| Compound | Symmetry | experiment | Method | ΔEf [eV per atom] |
|---|---|---|---|---|
| Th3IrPt2Ga3 | P-62m, no. 189 | - | r2SCAN meta-GGA | -1.09 |
| RbBaInI4 | I2_12_12_1, no. 24 | - | r2SCAN+rVV10 | -1.52 |
| PbI2 | Pnnm | PbI2 (P-3m1): formation enthalpy = -175.5 kJ/mol (standard enthalpy quoted from a thermochemical table) | r2SCAN+rVV10 | -0.69 |
| LuTe3 | P2_1/m, no. 11 | - | r2SCAN+rVV10 | -0.86 |
| KBiOF2 | P4/nmm, no. 129 | - | r2SCAN meta-GGA | -2.32 |
| CaRhAlSi2 | P4/nmm, no. 129 | - | r2SCAN meta-GGA | -0.66 |
| CdSb2O6 | P-31m, no. 162 | - | r2SCAN meta-GGA | -1.54 |
| Li3CoF5 | P2_1, no. 4 | - | HSE06 hybrid DFT | -2.85 |
| Li2MgSiS4 | Pmn2_1, no. 31 | - | r2SCAN meta-GGA | -1.34 |
| HfMoC2 | R-3m, no. 166 | - | r2SCAN meta-GGA | -0.52 |
| Pt3ZnGa2 | P6/mmm, no. 191 | - | r2SCAN meta-GGA | -0.59 |
| CsScBr3 | P63/mmc | - | r2SCAN+rVV10 | -1.95 |